Relaxed structures from a DFT study of Bi on Se's site in MoSe2 (P63/mmc)

They can include metastable forms and reference structures, such as a clean host or a free molecule. Learned potentials proposed many of the starting structures, and made any amorphous part.

A periodic cell (BiMo18Se35, charge -1), relaxed in r2SCAN+rVV10 with forces of up to 0.16 eV/Å left:
54
Lattice="9.916 0 0 4.958 8.5875 0 0 0 13.0926" pbc="T T T"
Se 1.653 0.955 1.601
Se 4.96 0.952 1.596
Se 8.269 0.955 1.6
Se 3.309 3.815 1.597
Se 6.613 3.815 1.595
Se 9.919 3.812 1.6
Se 4.961 6.677 1.596
Se 8.266 6.678 1.596
Se 11.57 6.678 1.596
Mo 3.306 1.903 3.256
Mo 6.605 1.903 3.255
Mo 9.914 1.902 3.265
Mo 4.957 4.766 3.255
Mo 8.259 4.766 3.254
Mo 11.57 4.766 3.255
Mo 6.609 7.624 3.254
Mo 9.914 7.627 3.258
Mo 13.219 7.623 3.254
Se 1.663 0.947 4.914
Se 8.257 0.946 4.914
Se 4.961 0.952 4.918
Se 3.313 3.817 4.916
Se 6.611 3.816 4.916
Se 9.919 3.824 4.913
Se 4.961 6.675 4.916
Se 8.267 6.677 4.915
Se 11.572 6.677 4.917
Bi 9.92 1.908 7.798
Se 3.306 1.903 8.184
Se 6.608 1.906 8.182
Se 4.955 4.766 8.183
Se 8.255 4.775 8.196
Se 11.567 4.771 8.187
Se 6.612 7.617 8.195
Se 9.914 7.628 8.208
Se 13.22 7.625 8.185
Mo 3.314 3.819 9.838
Mo 6.604 3.82 9.841
Mo 4.96 6.668 9.842
Mo 1.688 0.934 9.854
Mo 8.246 0.943 9.852
Mo 4.966 0.961 9.853
Mo 9.919 3.855 9.855
Mo 8.263 6.678 9.862
Mo 11.58 6.68 9.855
Se 9.919 1.906 11.447
Se 3.311 1.911 11.504
Se 6.609 1.913 11.506
Se 4.953 4.762 11.501
Se 8.246 4.764 11.508
Se 11.58 4.768 11.506
Se 6.598 7.617 11.508
Se 9.919 7.632 11.505
Se 13.229 7.623 11.507

A periodic cell (BiMo18Se35, charge +1, atomic moments summing to 1.8 μB), relaxed in r2SCAN+rVV10 with forces of up to 0.16 eV/Å left:
54
Lattice="9.916 0 0 4.958 8.5875 0 0 0 13.0926" pbc="T T T"
Se 1.656 0.953 1.583
Se 4.96 0.952 1.58
Se 8.27 0.954 1.585
Se 3.31 3.814 1.58
Se 6.613 3.812 1.579
Se 9.92 3.813 1.582
Se 4.96 6.675 1.579
Se 8.269 6.678 1.579
Se 11.573 6.677 1.58
Mo 3.306 1.904 3.235
Mo 6.603 1.904 3.234
Mo 9.914 1.901 3.241
Mo 4.956 4.764 3.234
Mo 8.257 4.766 3.231
Mo 11.571 4.765 3.233
Mo 6.606 7.621 3.231
Mo 9.914 7.627 3.236
Mo 13.22 7.622 3.234
Se 1.662 0.947 4.885
Se 8.258 0.949 4.887
Se 4.96 0.953 4.895
Se 3.312 3.818 4.893
Se 6.611 3.818 4.892
Se 9.917 3.826 4.883
Se 4.961 6.674 4.893
Se 8.265 6.678 4.891
Se 11.572 6.678 4.893
Bi 9.918 1.917 7.733
Se 3.28 1.904 8.214
Se 6.627 1.901 8.206
Se 4.953 4.766 8.221
Se 8.264 4.765 8.215
Se 11.566 4.766 8.205
Se 6.6 7.623 8.218
Se 9.913 7.626 8.223
Se 13.226 7.622 8.201
Mo 1.653 0.934 9.9
Mo 8.302 0.942 9.874
Mo 4.963 0.961 9.867
Mo 3.292 3.816 9.868
Mo 6.619 3.811 9.861
Mo 9.931 3.848 9.889
Mo 4.95 6.691 9.869
Mo 8.261 6.679 9.878
Mo 11.578 6.678 9.876
Se 3.305 1.904 11.527
Se 6.62 1.898 11.514
Se 9.918 1.912 11.506
Se 4.957 4.764 11.509
Se 8.254 4.763 11.532
Se 11.573 4.774 11.537
Se 6.606 7.624 11.543
Se 9.916 7.636 11.519
Se 13.214 7.632 11.531

A periodic cell (BiMo18Se35, atomic moments summing to 0.9 μB), relaxed in r2SCAN+rVV10 with forces of up to 0.20 eV/Å left:
54
Lattice="9.916 0 0 4.958 8.5875 0 0 0 13.0926" pbc="T T T"
Se 1.655 0.954 1.603
Se 4.96 0.952 1.6
Se 8.267 0.954 1.603
Se 3.312 3.815 1.601
Se 6.612 3.814 1.598
Se 9.92 3.814 1.601
Se 4.962 6.676 1.598
Se 8.267 6.678 1.599
Se 11.57 6.678 1.6
Mo 3.307 1.905 3.26
Mo 6.603 1.904 3.258
Mo 9.914 1.901 3.263
Mo 4.958 4.766 3.259
Mo 8.258 4.766 3.256
Mo 11.57 4.766 3.258
Mo 6.608 7.623 3.257
Mo 9.914 7.628 3.261
Mo 13.22 7.622 3.257
Se 1.662 0.948 4.909
Se 8.258 0.948 4.908
Se 4.962 0.952 4.918
Se 3.313 3.818 4.917
Se 6.613 3.817 4.917
Se 9.918 3.823 4.906
Se 4.962 6.675 4.917
Se 8.267 6.678 4.916
Se 11.572 6.679 4.917
Bi 9.91 1.898 7.751
Se 3.305 1.908 8.178
Se 6.603 1.897 8.175
Se 4.954 4.763 8.198
Se 8.265 4.753 8.202
Se 11.573 4.762 8.183
Se 6.601 7.637 8.199
Se 9.911 7.626 8.206
Se 13.213 7.629 8.177
Mo 8.248 0.947 9.841
Mo 4.961 0.962 9.849
Mo 3.301 3.806 9.845
Mo 6.615 3.796 9.839
Mo 4.947 6.69 9.836
Mo 8.261 6.676 9.85
Mo 11.579 6.675 9.848
Mo 1.69 0.968 9.863
Mo 9.946 3.844 9.869
Se 3.316 1.909 11.523
Se 6.609 1.904 11.51
Se 9.914 1.904 11.462
Se 4.957 4.769 11.484
Se 8.257 4.764 11.508
Se 11.582 4.776 11.522
Se 6.604 7.629 11.504
Se 9.913 7.628 11.5
Se 13.221 7.629 11.508

A periodic cell (BiMo38Se75, charge +1, atomic moments summing to 1.8 μB), relaxed in r2SCAN+rVV10:
114
Lattice="-11.5687 -8.5875 0 -13.2214 5.725 0 -6.6107 0 -13.0926" pbc="T T T"
Se -16.527 -7.634 -11.477
Se -24.793 -4.77 -11.47
Se -21.491 -4.767 -11.479
Se -18.181 -4.769 -11.478
Se -14.87 -4.768 -11.478
Se -26.44 -1.908 -11.473
Se -23.139 -1.905 -11.47
Se -19.835 -1.902 -11.476
Se -16.526 -1.903 -11.475
Se -13.222 -1.907 -11.47
Se -9.92 -1.911 -11.474
Se -24.79 0.955 -11.47
Se -21.486 0.954 -11.471
Se -18.179 0.954 -11.471
Se -14.874 0.956 -11.471
Se -11.575 0.955 -11.475
Se -8.266 0.953 -11.478
Se -19.834 3.812 -11.479
Se -16.525 3.814 -11.473
Mo -18.182 -6.679 -9.822
Mo -14.871 -6.675 -9.823
Mo -26.446 -3.815 -9.814
Mo -23.141 -3.815 -9.816
Mo -19.84 -3.811 -9.826
Mo -16.522 -3.812 -9.825
Mo -13.221 -3.816 -9.814
Mo -24.792 -0.953 -9.813
Mo -21.487 -0.953 -9.814
Mo -18.181 -0.955 -9.816
Mo -14.875 -0.952 -9.814
Mo -11.569 -0.952 -9.815
Mo -8.264 -0.961 -9.824
Mo -23.139 1.908 -9.814
Mo -19.834 1.907 -9.816
Mo -16.527 1.908 -9.814
Mo -13.224 1.91 -9.814
Mo -9.924 1.912 -9.825
Mo -18.183 4.764 -9.823
Se -16.521 -7.638 -8.176
Se -21.489 -4.769 -8.16
Se -18.182 -4.756 -8.179
Se -14.875 -4.769 -8.158
Se -11.57 -4.77 -8.152
Se -26.446 -1.907 -8.155
Se -23.14 -1.908 -8.154
Se -19.835 -1.909 -8.157
Se -16.527 -1.909 -8.158
Se -13.221 -1.907 -8.154
Se -9.917 -1.909 -8.157
Se -8.276 0.949 -8.177
Se -21.486 0.954 -8.154
Se -18.181 0.952 -8.155
Se -14.876 0.955 -8.153
Se -11.57 0.957 -8.156
Se -19.834 3.813 -8.158
Se -16.531 3.816 -8.156
Se -13.225 3.819 -8.154
Bi -18.193 -6.655 -5.314
Se -14.915 -6.668 -4.853
Se -11.58 -6.68 -4.879
Se -23.134 -3.817 -4.876
Se -19.818 -3.812 -4.872
Se -16.521 -3.797 -4.877
Se -13.227 -3.814 -4.871
Se -9.919 -3.818 -4.875
Se -21.485 -0.955 -4.876
Se -11.564 -0.953 -4.872
Se -8.26 -0.969 -4.873
Se -18.178 -0.948 -4.87
Se -14.872 -0.947 -4.876
Se -4.981 -0.948 -4.858
Se -19.836 1.912 -4.865
Se -16.529 1.915 -4.876
Se -13.212 1.911 -4.879
Se -9.88 1.904 -4.861
Se -14.882 4.774 -4.873
Mo -13.232 -7.629 -3.215
Mo -21.473 -4.762 -3.215
Mo -11.573 -4.774 -3.218
Mo -8.27 -4.775 -3.215
Mo -18.153 -4.744 -3.192
Mo -14.89 -4.75 -3.207
Mo -23.142 -1.908 -3.22
Mo -19.833 -1.902 -3.209
Mo -16.523 -1.895 -3.206
Mo -13.221 -1.903 -3.216
Mo -9.917 -1.917 -3.207
Mo -6.626 -1.905 -3.2
Mo -8.243 0.906 -3.18
Mo -4.982 0.94 -3.162
Mo -18.179 0.957 -3.213
Mo -14.871 0.961 -3.22
Mo -11.562 0.956 -3.215
Mo -16.533 3.816 -3.21
Mo -13.221 3.818 -3.221
Se -11.575 -6.682 -1.563
Se -23.138 -3.817 -1.566
Se -13.221 -3.811 -1.56
Se -9.925 -3.827 -1.556
Se -6.616 -3.825 -1.556
Se -21.493 -0.956 -1.559
Se -11.57 -0.951 -1.559
Se -18.181 -0.947 -1.555
Se -14.867 -0.941 -1.558
Se -16.522 1.907 -1.558
Se -13.216 1.912 -1.564
Se -9.91 1.911 -1.554
Se -6.617 1.918 -1.557
Se -14.875 4.774 -1.564
Se -14.879 -6.673 -1.544
Se -19.837 -3.809 -1.55
Se -16.514 -3.792 -1.536
Se -8.275 -0.978 -1.528
Se -4.957 -0.968 -1.532

A periodic cell (BiMo38Se75, charge -1), relaxed in r2SCAN+rVV10:
114
Lattice="-11.5687 -8.5875 0 -13.2214 5.725 0 -6.6107 0 -13.0926" pbc="T T T"
Se -16.528 -7.635 -11.48
Se -24.792 -4.773 -11.481
Se -21.49 -4.771 -11.484
Se -18.181 -4.772 -11.481
Se -14.872 -4.77 -11.483
Se -26.441 -1.91 -11.481
Se -23.139 -1.909 -11.479
Se -19.835 -1.906 -11.481
Se -16.528 -1.906 -11.481
Se -13.223 -1.909 -11.479
Se -9.92 -1.912 -11.481
Se -24.791 0.953 -11.478
Se -21.487 0.952 -11.478
Se -18.181 0.952 -11.478
Se -14.875 0.953 -11.48
Se -11.574 0.953 -11.483
Se -8.265 0.952 -11.481
Se -19.834 3.811 -11.483
Se -16.526 3.812 -11.481
Mo -18.18 -6.68 -9.819
Mo -14.87 -6.677 -9.825
Mo -26.444 -3.817 -9.819
Mo -23.141 -3.816 -9.819
Mo -19.838 -3.814 -9.826
Mo -16.523 -3.814 -9.825
Mo -13.221 -3.816 -9.818
Mo -24.791 -0.954 -9.817
Mo -21.487 -0.955 -9.817
Mo -18.181 -0.956 -9.818
Mo -14.875 -0.953 -9.818
Mo -11.569 -0.954 -9.819
Mo -8.265 -0.961 -9.825
Mo -23.139 1.907 -9.817
Mo -19.833 1.905 -9.818
Mo -16.527 1.906 -9.818
Mo -13.224 1.908 -9.818
Mo -9.922 1.91 -9.826
Mo -18.18 4.764 -9.825
Se -16.517 -7.641 -8.171
Se -21.488 -4.771 -8.16
Se -18.181 -4.76 -8.172
Se -14.874 -4.77 -8.159
Se -11.57 -4.772 -8.155
Se -26.444 -1.909 -8.158
Se -23.139 -1.91 -8.156
Se -19.834 -1.91 -8.157
Se -16.527 -1.909 -8.158
Se -13.222 -1.908 -8.157
Se -9.917 -1.91 -8.158
Se -8.275 0.947 -8.171
Se -21.486 0.952 -8.155
Se -18.181 0.952 -8.156
Se -14.875 0.953 -8.156
Se -11.571 0.955 -8.159
Se -19.833 3.813 -8.159
Se -16.528 3.814 -8.158
Se -13.224 3.817 -8.157
Bi -18.18 -6.677 -5.271
Se -14.872 -6.675 -4.898
Se -11.572 -6.675 -4.902
Se -23.148 -3.811 -4.9
Se -19.839 -3.814 -4.898
Se -16.523 -3.814 -4.897
Se -13.213 -3.81 -4.901
Se -9.912 -3.816 -4.901
Se -21.487 -0.958 -4.9
Se -18.179 -0.964 -4.894
Se -14.87 -0.954 -4.9
Se -8.262 -0.959 -4.897
Se -4.961 -0.961 -4.897
Se -11.562 -0.948 -4.895
Se -19.833 1.898 -4.899
Se -16.53 1.906 -4.899
Se -13.224 1.913 -4.899
Se -9.922 1.914 -4.896
Se -14.884 4.776 -4.895
Mo -13.216 -7.628 -3.234
Mo -21.501 -4.761 -3.24
Mo -14.86 -4.761 -3.242
Mo -11.563 -4.769 -3.241
Mo -8.266 -4.778 -3.24
Mo -18.18 -4.732 -3.225
Mo -23.144 -1.904 -3.24
Mo -19.839 -1.906 -3.233
Mo -16.517 -1.903 -3.233
Mo -13.215 -1.904 -3.24
Mo -9.917 -1.917 -3.234
Mo -6.612 -1.926 -3.24
Mo -18.18 0.945 -3.24
Mo -8.3 0.933 -3.224
Mo -4.927 0.935 -3.226
Mo -14.875 0.954 -3.24
Mo -11.579 0.959 -3.233
Mo -16.529 3.807 -3.233
Mo -13.231 3.822 -3.24
Se -14.864 -6.667 -1.575
Se -11.568 -6.673 -1.579
Se -23.148 -3.811 -1.58
Se -19.849 -3.813 -1.573
Se -16.511 -3.811 -1.574
Se -13.213 -3.811 -1.581
Se -9.914 -3.82 -1.578
Se -6.612 -3.826 -1.58
Se -21.491 -0.955 -1.578
Se -18.178 -0.959 -1.579
Se -14.866 -0.951 -1.579
Se -11.565 -0.951 -1.58
Se -8.261 -0.97 -1.572
Se -4.964 -0.97 -1.573
Se -16.528 1.901 -1.58
Se -13.228 1.915 -1.58
Se -9.93 1.921 -1.573
Se -6.612 1.908 -1.631
Se -14.88 4.775 -1.58

A periodic cell (BiMo38Se75, atomic moments summing to 0.9 μB), relaxed in r2SCAN+rVV10:
114
Lattice="-11.5687 -8.5875 0 -13.2214 5.725 0 -6.6107 0 -13.0926" pbc="T T T"
Se -16.525 -7.635 -11.487
Se -24.792 -4.77 -11.479
Se -21.49 -4.767 -11.487
Se -18.179 -4.77 -11.487
Se -14.868 -4.769 -11.488
Se -26.438 -1.909 -11.483
Se -23.138 -1.906 -11.478
Se -19.834 -1.905 -11.482
Se -16.525 -1.905 -11.482
Se -13.221 -1.908 -11.48
Se -9.92 -1.913 -11.485
Se -24.789 0.953 -11.48
Se -21.486 0.952 -11.479
Se -18.179 0.951 -11.478
Se -14.875 0.954 -11.478
Se -11.575 0.954 -11.485
Se -8.265 0.952 -11.488
Se -19.832 3.809 -11.488
Se -16.525 3.812 -11.482
Mo -18.18 -6.68 -9.828
Mo -14.869 -6.676 -9.83
Mo -26.445 -3.816 -9.821
Mo -23.14 -3.816 -9.821
Mo -19.838 -3.814 -9.83
Mo -16.52 -3.815 -9.83
Mo -13.22 -3.817 -9.821
Mo -24.79 -0.954 -9.819
Mo -21.485 -0.954 -9.818
Mo -18.18 -0.957 -9.82
Mo -14.873 -0.954 -9.82
Mo -11.568 -0.954 -9.823
Mo -8.264 -0.963 -9.832
Mo -23.138 1.907 -9.821
Mo -19.833 1.906 -9.821
Mo -16.527 1.907 -9.819
Mo -13.224 1.909 -9.82
Mo -9.924 1.911 -9.832
Mo -18.181 4.764 -9.83
Se -16.518 -7.639 -8.181
Se -21.487 -4.771 -8.165
Se -18.18 -4.76 -8.181
Se -14.872 -4.77 -8.164
Se -11.569 -4.77 -8.16
Se -26.444 -1.907 -8.162
Se -23.138 -1.909 -8.159
Se -19.833 -1.912 -8.161
Se -16.525 -1.911 -8.163
Se -13.219 -1.908 -8.161
Se -9.915 -1.909 -8.164
Se -8.277 0.946 -8.184
Se -21.485 0.953 -8.16
Se -18.181 0.951 -8.16
Se -14.874 0.954 -8.159
Se -11.569 0.956 -8.164
Se -19.833 3.814 -8.165
Se -16.53 3.817 -8.162
Se -13.224 3.818 -8.16
Bi -18.204 -6.69 -5.336
Se -14.877 -6.663 -4.897
Se -11.57 -6.682 -4.907
Se -19.811 -3.853 -4.889
Se -23.136 -3.823 -4.906
Se -16.512 -3.822 -4.899
Se -13.225 -3.819 -4.897
Se -9.919 -3.821 -4.907
Se -21.48 -0.966 -4.911
Se -18.178 -0.96 -4.904
Se -14.876 -0.953 -4.906
Se -11.574 -0.958 -4.901
Se -8.279 -0.96 -4.908
Se -4.982 -0.919 -4.888
Se -19.837 1.91 -4.906
Se -16.536 1.917 -4.911
Se -13.226 1.908 -4.908
Se -9.924 1.896 -4.907
Se -14.881 4.776 -4.904
Mo -8.265 -4.779 -3.251
Mo -23.135 -1.913 -3.251
Mo -18.182 0.955 -3.252
Mo -14.882 0.959 -3.252
Mo -13.22 -7.628 -3.24
Mo -21.49 -4.791 -3.246
Mo -18.131 -4.772 -3.205
Mo -14.878 -4.771 -3.231
Mo -11.566 -4.776 -3.246
Mo -19.83 -1.916 -3.247
Mo -16.522 -1.907 -3.24
Mo -13.225 -1.906 -3.244
Mo -9.924 -1.917 -3.24
Mo -6.633 -1.905 -3.245
Mo -8.289 0.934 -3.229
Mo -11.579 0.95 -3.241
Mo -4.94 0.995 -3.201
Mo -16.535 3.822 -3.246
Mo -13.226 3.816 -3.25
Se -14.854 -6.674 -1.557
Se -11.56 -6.683 -1.587
Se -23.139 -3.821 -1.593
Se -19.831 -3.826 -1.582
Se -16.512 -3.799 -1.556
Se -13.214 -3.814 -1.584
Se -9.916 -3.827 -1.586
Se -6.615 -3.819 -1.594
Se -21.482 -0.962 -1.591
Se -18.183 -0.953 -1.591
Se -11.575 -0.957 -1.583
Se -8.274 -0.972 -1.572
Se -4.968 -0.95 -1.58
Se -14.874 -0.943 -1.586
Se -16.535 1.912 -1.592
Se -13.232 1.91 -1.589
Se -9.934 1.907 -1.575
Se -6.621 1.904 -1.59
Se -14.879 4.769 -1.59

A periodic cell (BiMo18Se35, charge +1, net moment 2 μB), relaxed in HSE06:
54
Lattice="9.916 0 0 4.958 8.5875 0 0 0 13.0926" pbc="T T T"
Se 1.654 0.952 1.617
Se 4.96 0.952 1.614
Se 8.266 0.952 1.619
Se 3.311 3.814 1.613
Se 6.607 3.812 1.612
Se 9.919 3.815 1.614
Se 4.959 6.673 1.612
Se 8.266 6.678 1.612
Se 11.571 6.678 1.614
Mo 3.308 1.905 3.248
Mo 6.604 1.906 3.25
Mo 8.255 4.767 3.243
Mo 11.573 4.766 3.246
Mo 6.607 7.62 3.246
Mo 13.222 7.62 3.249
Mo 9.914 1.903 3.251
Mo 4.957 4.764 3.251
Mo 9.914 7.627 3.251
Se 1.664 0.944 4.871
Se 8.258 0.947 4.874
Se 4.959 0.953 4.887
Se 3.311 3.816 4.886
Se 6.611 3.817 4.886
Se 9.916 3.829 4.868
Se 4.961 6.672 4.887
Se 8.264 6.675 4.883
Se 11.572 6.676 4.885
Bi 9.906 1.905 7.708
Se 3.276 1.901 8.214
Se 6.63 1.909 8.209
Se 4.956 4.765 8.235
Se 8.264 4.76 8.217
Se 11.557 4.752 8.218
Se 6.597 7.63 8.216
Se 9.909 7.627 8.22
Se 13.236 7.628 8.21
Mo 4.962 0.961 9.846
Mo 11.577 6.678 9.85
Mo 1.646 0.936 9.893
Mo 8.318 0.966 9.868
Mo 3.289 3.803 9.855
Mo 6.629 3.803 9.853
Mo 9.911 3.844 9.895
Mo 4.958 6.697 9.854
Mo 8.259 6.675 9.858
Se 3.311 1.9 11.501
Se 6.62 1.897 11.486
Se 9.923 1.913 11.506
Se 4.96 4.768 11.47
Se 8.255 4.776 11.518
Se 11.576 4.781 11.508
Se 6.616 7.624 11.516
Se 9.917 7.636 11.477
Se 13.217 7.635 11.493

A periodic cell (BiMo18Se35, net moment 1 μB), relaxed in HSE06:
54
Lattice="9.916 0 0 4.958 8.5875 0 0 0 13.0926" pbc="T T T"
Se 1.653 0.953 1.623
Se 4.959 0.951 1.621
Se 8.266 0.953 1.623
Se 3.311 3.816 1.621
Se 6.611 3.815 1.619
Se 9.919 3.813 1.623
Se 4.961 6.675 1.619
Se 8.266 6.678 1.619
Se 11.569 6.678 1.62
Mo 3.307 1.905 3.256
Mo 6.604 1.906 3.254
Mo 9.914 1.902 3.261
Mo 4.958 4.766 3.257
Mo 8.258 4.767 3.254
Mo 11.572 4.767 3.255
Mo 6.609 7.622 3.254
Mo 9.914 7.628 3.259
Mo 13.221 7.621 3.253
Se 1.663 0.945 4.884
Se 8.254 0.945 4.883
Se 4.96 0.952 4.894
Se 3.312 3.817 4.895
Se 6.611 3.816 4.894
Se 9.917 3.824 4.883
Se 4.961 6.674 4.895
Se 8.265 6.676 4.894
Se 11.572 6.677 4.894
Bi 9.905 1.89 7.778
Se 3.307 1.913 8.2
Se 6.599 1.898 8.191
Se 4.958 4.767 8.22
Se 8.271 4.751 8.22
Se 11.574 4.758 8.207
Se 6.603 7.646 8.218
Se 9.91 7.625 8.223
Se 13.21 7.628 8.194
Mo 8.244 0.949 9.843
Mo 4.961 0.959 9.849
Mo 3.302 3.807 9.849
Mo 6.618 3.791 9.841
Mo 4.946 6.694 9.838
Mo 11.578 6.674 9.849
Mo 1.691 0.98 9.872
Mo 9.95 3.837 9.883
Mo 8.259 6.675 9.852
Se 3.322 1.911 11.504
Se 6.606 1.903 11.49
Se 9.913 1.902 11.455
Se 4.964 4.772 11.461
Se 8.259 4.766 11.491
Se 11.585 4.777 11.506
Se 6.604 7.633 11.484
Se 9.913 7.626 11.475
Se 13.221 7.629 11.487

A periodic cell (BiMo18Se35, charge -1), relaxed in HSE06 with forces of up to 0.11 eV/Å left:
54
Lattice="9.916 0 0 4.958 8.5875 0 0 0 13.0926" pbc="T T T"
Se 1.651 0.954 1.621
Se 4.959 0.951 1.617
Se 8.267 0.954 1.621
Se 3.308 3.814 1.618
Se 6.612 3.814 1.617
Se 9.918 3.811 1.62
Se 4.96 6.676 1.617
Se 8.265 6.677 1.616
Se 11.569 6.677 1.617
Mo 3.306 1.903 3.254
Mo 6.606 1.904 3.253
Mo 9.914 1.902 3.263
Mo 4.957 4.766 3.255
Mo 8.259 4.766 3.253
Mo 11.57 4.766 3.254
Mo 6.609 7.624 3.253
Mo 9.914 7.627 3.256
Mo 13.22 7.623 3.252
Se 1.662 0.946 4.89
Se 8.256 0.945 4.889
Se 4.96 0.951 4.894
Se 3.311 3.815 4.893
Se 6.611 3.815 4.893
Se 9.917 3.823 4.889
Se 4.96 6.674 4.893
Se 8.265 6.676 4.892
Se 11.571 6.676 4.893
Bi 9.92 1.909 7.851
Se 3.309 1.903 8.204
Se 6.607 1.906 8.203
Se 4.957 4.767 8.207
Se 8.255 4.779 8.216
Se 11.57 4.774 8.207
Se 6.615 7.617 8.215
Se 9.915 7.629 8.229
Se 13.22 7.624 8.206
Mo 3.314 3.818 9.839
Mo 6.606 3.818 9.842
Mo 4.96 6.67 9.843
Mo 1.692 0.932 9.855
Mo 8.24 0.939 9.853
Mo 4.965 0.961 9.853
Mo 9.919 3.86 9.856
Mo 8.264 6.678 9.862
Mo 11.579 6.679 9.855
Se 9.92 1.907 11.423
Se 3.314 1.913 11.485
Se 6.607 1.914 11.486
Se 4.955 4.764 11.477
Se 8.247 4.766 11.488
Se 11.583 4.77 11.485
Se 6.601 7.617 11.488
Se 9.92 7.633 11.483
Se 13.229 7.622 11.488

A periodic cell (BiMo18Se35, charge +1, net moment 2 μB), relaxed in DD-RSH-CAM with forces of up to 0.12 eV/Å left:
54
Lattice="9.916 0 0 4.958 8.5875 0 0 0 13.0926" pbc="T T T"
Se 1.654 0.952 1.607
Se 4.96 0.951 1.604
Se 8.268 0.952 1.609
Se 3.31 3.813 1.604
Se 6.61 3.811 1.602
Se 9.919 3.813 1.605
Se 4.959 6.673 1.603
Se 8.267 6.678 1.603
Se 11.571 6.677 1.604
Mo 3.307 1.904 3.238
Mo 6.603 1.905 3.238
Mo 9.914 1.902 3.243
Mo 4.956 4.764 3.239
Mo 8.256 4.766 3.233
Mo 11.572 4.766 3.236
Mo 6.607 7.62 3.236
Mo 9.914 7.627 3.241
Mo 13.221 7.62 3.238
Se 1.663 0.945 4.864
Se 8.257 0.948 4.865
Se 4.959 0.952 4.878
Se 3.311 3.817 4.876
Se 6.611 3.817 4.876
Se 9.916 3.827 4.861
Se 4.961 6.673 4.877
Se 8.265 6.676 4.874
Se 11.571 6.677 4.875
Bi 9.913 1.916 7.735
Se 3.278 1.903 8.228
Se 6.629 1.901 8.22
Se 4.955 4.766 8.24
Se 8.264 4.764 8.228
Se 11.565 4.764 8.224
Se 6.598 7.626 8.23
Se 9.91 7.627 8.236
Se 13.228 7.621 8.217
Mo 1.65 0.932 9.905
Mo 8.314 0.947 9.874
Mo 4.962 0.963 9.86
Mo 3.292 3.811 9.865
Mo 6.621 3.805 9.859
Mo 9.925 3.853 9.893
Mo 4.951 6.694 9.865
Mo 8.261 6.676 9.872
Mo 11.576 6.68 9.867
Se 3.309 1.905 11.509
Se 6.623 1.898 11.492
Se 9.922 1.916 11.497
Se 4.959 4.767 11.481
Se 8.253 4.767 11.518
Se 11.577 4.78 11.516
Se 6.611 7.622 11.525
Se 9.915 7.637 11.492
Se 13.215 7.632 11.506

A periodic cell (BiMo18Se35, net moment 1 μB), relaxed in DD-RSH-CAM:
54
Lattice="9.916 0 0 4.958 8.5875 0 0 0 13.0926" pbc="T T T"
Se 1.654 0.953 1.623
Se 4.959 0.951 1.62
Se 8.266 0.953 1.622
Se 3.311 3.816 1.62
Se 6.611 3.815 1.618
Se 9.919 3.813 1.621
Se 4.961 6.675 1.617
Se 8.266 6.678 1.618
Se 11.569 6.678 1.619
Mo 3.307 1.905 3.256
Mo 6.603 1.906 3.254
Mo 9.914 1.902 3.261
Mo 4.958 4.766 3.257
Mo 8.258 4.767 3.253
Mo 11.572 4.767 3.255
Mo 6.609 7.622 3.254
Mo 9.914 7.627 3.259
Mo 13.22 7.621 3.253
Se 1.663 0.945 4.884
Se 8.254 0.945 4.883
Se 4.96 0.952 4.895
Se 3.312 3.817 4.895
Se 6.611 3.816 4.895
Se 9.917 3.824 4.883
Se 4.961 6.674 4.895
Se 8.265 6.676 4.895
Se 11.572 6.677 4.895
Bi 9.906 1.892 7.767
Se 3.306 1.913 8.2
Se 6.6 1.897 8.191
Se 4.958 4.766 8.22
Se 8.27 4.752 8.22
Se 11.574 4.758 8.206
Se 6.602 7.644 8.218
Se 9.91 7.625 8.223
Se 13.21 7.628 8.193
Mo 8.244 0.948 9.844
Mo 4.961 0.96 9.849
Mo 3.303 3.807 9.85
Mo 6.618 3.791 9.841
Mo 4.945 6.694 9.838
Mo 11.579 6.674 9.849
Mo 1.691 0.978 9.873
Mo 9.949 3.839 9.883
Mo 8.259 6.675 9.852
Se 3.322 1.911 11.505
Se 6.606 1.903 11.492
Se 9.913 1.903 11.454
Se 4.964 4.772 11.462
Se 8.259 4.766 11.493
Se 11.585 4.778 11.507
Se 6.604 7.633 11.486
Se 9.913 7.626 11.476
Se 13.22 7.628 11.489

A periodic cell (BiMo18Se35, charge -1), relaxed in DD-RSH-CAM with forces of up to 0.11 eV/Å left:
54
Lattice="9.916 0 0 4.958 8.5875 0 0 0 13.0926" pbc="T T T"
Se 1.652 0.955 1.621
Se 4.959 0.951 1.617
Se 8.268 0.954 1.621
Se 3.308 3.814 1.617
Se 6.612 3.814 1.616
Se 9.918 3.811 1.621
Se 4.96 6.676 1.616
Se 8.265 6.677 1.616
Se 11.569 6.677 1.616
Mo 3.306 1.903 3.256
Mo 6.605 1.903 3.255
Mo 9.914 1.902 3.265
Mo 4.957 4.766 3.255
Mo 8.259 4.766 3.254
Mo 11.57 4.766 3.255
Mo 6.609 7.624 3.254
Mo 9.914 7.627 3.258
Mo 13.219 7.623 3.254
Se 1.662 0.946 4.893
Se 8.256 0.945 4.893
Se 4.96 0.951 4.897
Se 3.312 3.816 4.895
Se 6.61 3.815 4.895
Se 9.917 3.823 4.892
Se 4.96 6.674 4.896
Se 8.265 6.676 4.894
Se 11.571 6.676 4.896
Bi 9.922 1.909 7.819
Se 3.307 1.903 8.204
Se 6.609 1.907 8.203
Se 4.956 4.766 8.203
Se 8.256 4.776 8.217
Se 11.568 4.772 8.208
Se 6.613 7.618 8.216
Se 9.915 7.629 8.229
Se 13.221 7.625 8.206
Mo 3.314 3.819 9.838
Mo 6.604 3.82 9.841
Mo 4.96 6.668 9.842
Mo 1.688 0.934 9.854
Mo 8.246 0.943 9.852
Mo 4.966 0.961 9.853
Mo 9.919 3.855 9.855
Mo 8.263 6.678 9.862
Mo 11.58 6.68 9.855
Se 9.92 1.907 11.427
Se 3.312 1.912 11.484
Se 6.609 1.914 11.486
Se 4.954 4.763 11.48
Se 8.247 4.765 11.487
Se 11.581 4.769 11.485
Se 6.599 7.618 11.487
Se 9.92 7.633 11.484
Se 13.23 7.623 11.487
